formula & symmetry & case & functional & result & experiment \\
\hline
AcBr3 & P6_3/m, hexagonal & - & r2SCAN & density 5.66 g/cm³; energy above competing phases -429 meV/atom; cohesive energy 4.28 eV/atom & density = 5.85 g/cm³ (printed as specific gravity) \\
Lu2Ge2O7 & C2/m, monoclinic & - & r2SCAN & net magnetic moment 0.00 μB per atom & - \\
SrCu3O4 & P4/mmm, tetragonal & - & r2SCAN & formation energy -1.32 eV per atom & - \\
Pt3O4 & Pm-3n, cubic & - & r2SCAN & bulk modulus 240 GPa & - \\
Zr6RhPd2 & I4/mcm, tetragonal & - & r2SCAN & formation energy -0.51 eV per atom & - \\
CdSbO2F & Pnma, orthorhombic & - & r2SCAN & formation energy -1.56 eV per atom & - \\
ReF3 & Pm-3m, cubic & - & r²SCAN+rVV10 & formation energy -1.63 eV per atom & - \\
CaTa2O6 & Pmc21 & - & r2SCAN & shear modulus 81 GPa; Young's modulus 202 GPa & - \\
TlBaPO4 & Pnma, orthorhombic & - & HSEsol & formation energy -2.52 eV per atom & - \\
V2MoO6 & P2_1/c, monoclinic & - & r²SCAN+U & volume 10.4 Å³ per atom & - \\
SrGaSnH & P3m1, trigonal & - & HSE06 & computed band gap 0.89 eV & - \\
double perovskite Ba2ScTaO6 & - & - & HSE06 & computed least direct gap 4.70 eV; density 7.13 g/cm³; energy above competing phases -88 meV/atom & band gap = 4.66 eV (powder, diffuse reflectance) \\
Cu2Zn2Al4Te9 & C2, monoclinic & - & r²SCAN+rVV10 & density 5.17 g/cm³; energy above competing phases 8 meV/atom & - \\
Ti4FeSi3 & I4/mcm, tetragonal & spin polarization neglected & r2SCAN & formation energy -0.68 eV per atom & - \\
AgBaTeF & P4/nmm, tetragonal & - & r2SCAN & volume 25.1 Å³ per atom & - \\
Ba2InBSe5 & Pmc2_1, orthorhombic & - & PBE & density 4.76 g/cm³; energy above competing phases 21 meV/atom; cohesive energy 3.97 eV/atom & - \\
Rb2TlGaTe4 & C2/c & - & r2SCAN & density 4.87 g/cm³; energy above competing phases 12 meV/atom; cohesive energy 2.70 eV/atom & - \\
CaOs2Si2 & I4/mmm, tetragonal & - & r2SCAN & formation energy -0.59 eV per atom & - \\
N2H8S2O5 & P1, triclinic & spin polarization neglected & r²SCAN+D4 & density 1.84 g/cm³ & - \\
NbVF6 & P312, trigonal & - & r²SCAN+U & formation energy -3.17 eV per atom & - \\
NaGaH4 & P3_121, trigonal & - & r2SCAN & computed band gap 5.15 eV & - \\
LaBiTe & Pnma & - & r2SCAN & formation energy -1.37 eV per atom & - \\
2H-LiTaSe2 & - & - & r2SCAN & volume 18.0 Å³ per atom & - \\
Ba4SnSbI & Imma, orthorhombic & - & r²SCAN+rVV10 & volume 56.5 Å³ per atom & - \\